Computed values

Co8InZr3 (space group P3m1), without spin polarization; HSE06; computed band-gap energy: 0.00 eV
Sb2Te3 (space group I41md), on the lattice of In2Te3; HSE06; computed band-gap energy: 0.39 eV [measured: unstrained Sb2Te3 (layered quintuple-layer structure, R-3m): band gap 0.2 eV (scanning tunneling spectroscopy)]
Cd2CuGaS4 (space group I-42m), under uniaxial strain of -1.5% in the [001] direction; HSE06; computed band-gap energy: 1.94 eV
SrCaB4C4 (space group P4/mcc); LDA; computed band-gap energy: 0.37 eV